{"formula": "orthorhombic SnPbGe4", "sg": "Imm2, orthorhombic", "case": "sheared by +6.75% between the [010] and [100] axes", "xc": "PET-OMAD-S (machine-learned potential)", "lowest optical phonon at the zone centre (negative if imaginary) [cm⁻¹]": 37.19}
{"formula": "Zr3BN", "sg": "R32", "xc": "r2SCAN", "resistivity at 300 K [μΩ cm]": 122}
{"formula": "monoclinic ordered Sn0.5Ge0.5Se2", "sg": "C2/m, monoclinic", "xc": "optB88-vdW", "formation energy [eV per atom]": -0.2}
{"formula": "Ti4C2SbP", "sg": "P-6m2", "xc": "r2SCAN-L", "calculated band gap [eV]": 0.0}
{"formula": "hexagonal Ca3As2P", "sg": "P-62m, hexagonal", "case": "uniaxial strain ε = +0.75% along [0001]", "xc": "HSE06", "calculated band gap [eV]": 0.5}
{"formula": "BaTa2S6", "sg": "P-31m", "xc": "r2SCAN", "hole mass (harmonic mean over directions) [m_e]": 0.675}
{"formula": "trigonal Fe2Co3Si", "sg": "P-3m1, trigonal", "xc": "r2SCAN", "density of states within about 0.2 eV of the Fermi level [states/eV per atom]": 0.268, "spin polarisation near the Fermi level [%]": 9.42, "largest spin moment on one atom [μB]": 3.136}
{"formula": "orthorhombic NbVN2", "sg": "Pmm2, orthorhombic", "case": "superlattice period 2 + 2", "xc": "PBEsol", "formation energy [eV per atom]": -1.3}
{"formula": "tetragonal LaAg2Ga2", "sg": "I4/mmm, tetragonal", "xc": "PBEsol", "resistivity times mean free path, ρλ (in the basal plane) [10⁻¹⁶ Ω m²]": 14.60, "resistivity times mean free path, ρλ (along c) [10⁻¹⁶ Ω m²]": 8.739, "Poisson's ratio (Hill average)": 0.331, "longitudinal speed of sound in a polycrystal [km/s]": 4.058, "transverse speed of sound in a polycrystal [km/s]": 2.039, "elastic Debye temperature [K]": 249.1}
{"formula": "Hf2Si", "sg": "I4/mcm", "xc": "PET-OMAD-S (machine-learned potential)", "lowest optical phonon at the zone centre (negative if imaginary) [cm⁻¹]": 98.45}
{"formula": "rhombohedral RbFeF6", "sg": "R-3m, rhombohedral", "case": "lattice fixed to that of RbRuF6", "xc": "HSE06", "calculated band gap [eV]": 4.0}
{"formula": "orthorhombic NH4I", "sg": "Imm2, orthorhombic", "case": "lattice fixed to that of NH4At", "xc": "LDA", "calculated band gap [eV]": 3.9}
{"formula": "orthorhombic Zn2CdS2Se", "sg": "Cmc2_1, orthorhombic", "xc": "r2SCAN", "calculated band gap [eV]": 2.0}
{"formula": "orthorhombic GaTeS", "sg": "Cmcm, orthorhombic", "case": "pressurized to 4.5 GPa", "xc": "r2SCAN", "volume [Å³ per atom]": 22}
{"formula": "tetragonal BaRhAl4Si2", "sg": "P4/mmm, tetragonal", "xc": "PET-OMat-S (machine-learned potential)", "volume [Å³ per atom]": 19}
{"formula": "Au2SnSb", "sg": "R-3m", "xc": "r2SCAN", "remark": "without LO-TO splitting", "highest zone-center phonon frequency [cm⁻¹]": 113}
{"formula": "MgSc2CSn", "sg": "P4/mmm", "xc": "LDA", "density of states within about 0.4 eV of the Fermi level [states/eV per atom]": 0.214}
{"formula": "SnS2", "sg": "Pbcn", "measured": "SnS2 (P-3m1): highest zone-centre phonon 339 cm⁻¹ (single crystal, room-temperature far-infrared reflectivity)", "xc": "PBEsol", "remark": "without LO-TO splitting", "highest zone-center phonon frequency [cm⁻¹]": 337}
{"formula": "Si3C2", "sg": "Cm", "case": "-0.8% biaxial strain in the (001) plane", "xc": "GFN1-xTB (tight binding)", "volume [Å³ per atom]": 13}
{"formula": "orthorhombic IrAl7", "sg": "Pmmm, orthorhombic", "xc": "LDA", "volume [Å³ per atom]": 15}
{"formula": "tetragonal BaZn2GeAl", "sg": "I4mm, tetragonal", "xc": "r2SCAN", "remark": "without LO-TO splitting", "highest zone-center phonon frequency [cm⁻¹]": 268}
{"formula": "monoclinic Cs3Bi3SeS5", "sg": "Cm, monoclinic", "xc": "PET-OMAD-S (machine-learned potential)", "formation energy [eV per atom]": -0.8}
{"formula": "tetragonal WCu", "sg": "P4/mmm, tetragonal", "case": "lattice fixed to that of WIr", "xc": "r2SCAN+rVV10", "resistivity times mean free path, ρλ (in the basal plane) [10⁻¹⁶ Ω m²]": 7.357, "resistivity times mean free path, ρλ (along c) [10⁻¹⁶ Ω m²]": 11.34}
{"formula": "monoclinic Hf2SnS4Se2", "sg": "Cm, monoclinic", "xc": "LDA", "remark": "doubtful: the gap is so narrow that the bands may be crossed or inverted", "calculated smallest direct gap [eV]": 0.454}